{"compound": "half-Heusler NiYSb", "method": "PBEsol", "theoretical minimum direct band gap [eV]": 1.244}
{"compound": "3C-SiC", "space_group": "F-43m", "measured": "smallest direct gap = 6.0 eV (3C, 298 K)", "method": "HSE06@PBE", "theoretical minimum direct band gap [eV]": 5.791}
{"compound": "GaInSc2O6", "space_group": "P-3m1, No. 164", "system": "under uniaxial strain of +1.5% in the [0001] direction", "method": "WC", "theoretical minimum direct band gap [eV]": 1.907}
{"compound": "GaInYN3", "space_group": "C2/m, No. 12", "system": "12 GPa", "method": "HSE06@PBE", "theoretical minimum direct band gap [eV]": 2.304}
{"compound": "B3 MgO", "measured": "MgO (rock-salt, Fm-3m): band gap = 7.8 eV (approximate)", "method": "PBE", "theoretical minimum direct band gap [eV]": 3.809}
{"compound": "zinc-blende CdO", "system": "under biaxial strain of -1.5% in the (001) plane", "measured": "unstrained CdO (Fm-3m): smallest direct gap = 2.35 eV (295 K)", "method": "PBEsol0", "theoretical minimum direct band gap [eV]": 1.556}
{"compound": "BC2P", "space_group": "P222_1, No. 17", "method": "HSE06@PBE", "theoretical minimum direct band gap [eV]": 1.634}
{"compound": "TiO2", "space_group": "P3_121, No. 152", "measured": "TiO2 (anatase, I41/amd): smallest direct gap = 3.5 eV", "method": "PBE", "theoretical minimum direct band gap [eV]": 3.439}
{"compound": "Li2S", "space_group": "P6_3/mmc, No. 194", "method": "PBEsol+U", "theoretical minimum direct band gap [eV]": 3.448}
{"compound": "SnPb2Se3", "space_group": "P-3m1, No. 164", "measured": "SnPb2Se3 (alloy, Fm-3m): band gap = 0.1 eV (film, doped, 2 K, infrared Landau-level magneto-spectroscopy)", "method": "HSE06", "theoretical minimum direct band gap [eV]": 0.538}
{"compound": "MoWO6", "space_group": "P2_1, No. 4", "system": "under biaxial strain of -3% in the (001) plane", "method": "LDA", "theoretical minimum direct band gap [eV]": 1.503}
{"compound": "otavite (CdCO3)", "method": "SCAN", "theoretical minimum direct band gap [eV]": 4.261}
{"compound": "AlIn2ScO6", "space_group": "R3, No. 146", "method": "LDA", "theoretical minimum direct band gap [eV]": 2.945}
{"compound": "NaKH2S2", "space_group": "Pm, No. 6", "system": "under biaxial strain of -1.5% in the (001) plane, other dimensions fixed", "method": "GW (G0W0@LDA)", "theoretical minimum direct band gap [eV]": 4.962}
{"compound": "TiGe", "space_group": "F-43m", "method": "PBE", "theoretical minimum direct band gap [eV]": 0.246}
{"compound": "SnSi3Ge4", "space_group": "P-43m, No. 215", "system": "under biaxial strain of -0.75% in the (111) plane", "method": "B3PW91", "theoretical minimum direct band gap [eV]": 1.399}
{"compound": "WN2", "space_group": "Fd-3m, No. 227", "system": "under uniaxial strain of +4.5% in the [001] direction", "method": "PBEsol", "theoretical minimum direct band gap [eV]": 0.598}
{"compound": "SiGe", "space_group": "Cm, No. 8", "method": "PBEsol", "remark": "doubtful: the gap is so narrow that the bands may be crossed or inverted", "theoretical minimum direct band gap [eV]": 0.155}
{"compound": "Al4YBN6", "space_group": "P3m1, No. 156", "method": "HSE06@PBE", "theoretical minimum direct band gap [eV]": 3.673}
{"compound": "Ge3As4", "space_group": "P-43m, No. 215", "method": "GW (G0W0@PBE)", "remark": "doubtful: the step to a band edge, which was taken from another method's bands, may not hold here", "theoretical minimum direct band gap [eV]": 0.541}
{"compound": "HfGeTi2O8", "space_group": "P422, No. 89", "system": "5 GPa", "method": "PBE", "theoretical minimum direct band gap [eV]": 0.583}
{"compound": "TiSi5C6", "space_group": "P3m1, No. 156", "method": "GFN1-xTB (tight binding)", "theoretical minimum direct band gap [eV]": 0.845}
{"compound": "TiMgGeO5", "space_group": "Amm2, No. 38", "system": "under biaxial strain of +4.5% in the (100) plane", "method": "PBEsol", "theoretical minimum direct band gap [eV]": 2.379}
{"compound": "LuSF", "space_group": "R-3m, No. 166", "method": "PBE", "theoretical minimum direct band gap [eV]": 3.132}